DFT results

1. hexagonal MoP, -2.4% biaxial strain in the (0001) plane: DFT-PBE cell volume per atom 14.1 Å^3/atom [lab value: unstrained MoP (P-6m2): volume 14.35 Å³/atom (diffraction)]
2. alpha2-Ti3Ga, -0.75% uniaxial strain along [11-20]: r2SCAN+rVV10 cell volume per atom 16.0 Å^3/atom [lab value: unstrained Ti3Ga (P63/mmc): volume 16.54 Å³/atom (diffraction)]
3. InAl4BN6 (P3m1, No. 156): DFT-PBE cell volume per atom 10.7 Å^3/atom
4. PtNi7Ge2Si6 (Pm), +1.2% biaxial strain in the (010) plane: DFT-PBEsol cell volume per atom 12.7 Å^3/atom